Simulation summary

## Co3Ge2 (space group P-6m2, hexagonal)
SevenNet-l3i5 (machine-learned potential) results
V/N: 13 Å³/atom

## cadmium diphosphide (space group Pna21, orthorhombic)
r²SCAN results
V/N: 23 Å³/atom
experiment: volume = 23.07 Å³/atom (diffraction)